Task: estimate the r2SCAN meta-GGA result for Cs4Au7Sn2 (R-3m).
Answer: lattice constant a 6.931 Å and lattice constant c 29.68 Å
In experiments on it, a = 6.844, c = 29.233 Å (structure determination).

Q: What does DFT (PBEsol) give for Sc3B5As8 (Pm)?
A: The lattice constant a is 5.648 Å, the lattice constant b is 3.335 Å and the lattice constant c is 14.11 Å.

Q: What does r2SCAN meta-GGA give for Hf substituting for Y in LiYGa4 (P-6m2) (25% Hf)?
A: The lattice constant a is 4.282 Å, the lattice constant c is 6.811 Å, the mean distance from the doped site to its 14 nearest neighbours is 3.093 Å and the change in volume per atom is -1.811 %.

Task: estimate the DFT (PBE) result for cubic Ge3C5 (P-43m).
Answer: lattice constant a 4.361 Å

Q: What does DFT (PBEsol) give for the Ti_In defect in tetragonal LiInO2 (lithium indium oxide) (I41/amd) (25% Ti)?
A: The lattice constant a is 4.261 Å, the lattice constant c is 9.378 Å, the mean distance from the doped site to its 6 nearest neighbours is 2.032 Å and the change in volume per atom is -2.347 %.

Q: What does r2SCAN+rVV10 give for ZrSnS4 (P2/m)?
A: The lattice constant a is 5.916 Å, the lattice constant b is 3.657 Å, the lattice constant c is 6.419 Å, the density is 4.046 g/cm³, the mean distance to the nearest neighbour is 2.556 Å and the β of the conventional cell is 91.54 °.

Q: What does r2SCAN meta-GGA give for cubic Y2CaSe4 (Fd-3m)?
A: The lattice constant a is 11.99 Å, the density is 4.118 g/cm³, the mean distance to the nearest neighbour is 2.833 Å and the mean distance from Ca to its 4 nearest neighbours is 2.817 Å.
As measured, Y2CaSe4 (Yb3Se4 type) has a density of 4.47 g/cm³ (X-ray).

Task: estimate the DFT (PBEsol) result for the F_O defect in eta-carbide-type Zr4Pd2O (1 in 4).
Answer: lattice constant a 12.42 Å, mean distance from the doped site to its 6 nearest neighbours 2.408 Å and change in volume per atom 0.942 %

Task: estimate the PBE+D3(BJ) result for monoclinic HfSeS (Cm).
Answer: lattice constant a 6.339 Å, lattice constant b 10.98 Å, lattice constant c 5.973 Å and β of the conventional cell 90.71 °

Q: What does r2SCAN meta-GGA give for Ba substituting for Th in ThOs<sub>2</sub>B<sub>2</sub> (Fddd) (1 in 6)?
A: The lattice constant a is 6.586 Å, the lattice constant b is 9.127 Å, the lattice constant c is 10.19 Å, the mean distance from the doped site to its 10 nearest neighbours is 3.081 Å and the change in volume per atom is 1.014 %.

Q: What does DFT (PBE) give for the Se_Cl defect in monoclinic Cu3TeS3Cl (Cm) (under +0.5% of biaxial strain in the (11-20) plane, 1 in 4)?
A: The lattice constant a is 8.150 Å, the lattice constant b is 7.437 Å, the lattice constant c is 5.531 Å, the mean distance from the doped site to its 3 nearest neighbours is 2.381 Å and the change in volume per atom is 0.346 %.

Task: estimate the DFT (PBE) result for the Sb_Si defect (site 2 of 3) in monoclinic Pd4GeSi3 (Pm) (under -3% of biaxial strain in the (010) plane (on the ordered crystal's own axes), 16.7% Sb).
Answer: lattice constant a 5.508 Å, lattice constant b 3.799 Å, lattice constant c 6.042 Å, mean distance from the doped site to its 8 nearest neighbours 2.749 Å and change in volume per atom 4.191 %

Q: What does DFT (PBEsol) give for the In_Si defect in rhombohedral WSiC2 (R3m) (1 in 7)?
A: The lattice constant a is 3.142 Å, the lattice constant c is 16.69 Å, the mean distance from the doped site to its 4 nearest neighbours is 2.195 Å and the change in volume per atom is 3.071 %.

Task: estimate the DFT (PBEsol) result for orthorhombic Co2Cu3 (Immm).
Answer: lattice constant a 2.487 Å, lattice constant b 3.489 Å, lattice constant c 12.60 Å, density 9.371 g/cm³, mean distance to the nearest neighbour 2.437 Å and shortest distance between two atoms 2.411 Å

Task: estimate the DFT (PBE) result for the B_Si defect in tetragonal SiC (silicon carbide) (I-4m2) (under -1.2% of biaxial strain in the (001) plane, 1 in 16).
Answer: lattice constant a 3.060 Å, lattice constant c 4.365 Å, mean distance from the doped site to its 4 nearest neighbours 1.748 Å and change in volume per atom -1.112 %

Task: estimate the DFT (PBE) result for tetragonal PtCuAl4 (I422).
Answer: lattice constant a 6.135 Å and lattice constant c 4.994 Å